formula & symmetry & method & result & experiment \\
\hline
V4Ti3RhS14 & P3, no. 143 & DFT-HSE06 & calculated minimum direct energy gap 0.70 eV & - \\
Ba3O4 & I4/mmm, no. 139 & DFT-HSE06 & calculated minimum direct energy gap 3.04 eV; calculated Eg^SOC 2.68 eV & - \\
KMo2O4 & P-1 & DFT-HSE06 & calculated minimum direct energy gap 0.75 eV & - \\
beta-Ga2Se3 & Cc & DFT-HSE06 & calculated minimum direct energy gap 2.12 eV; calculated Eg^SOC 2.06 eV & band gap 2.28 eV (optical absorption edge), band gap 1.96 eV (β, 300 K, indirect, electroabsorption) \\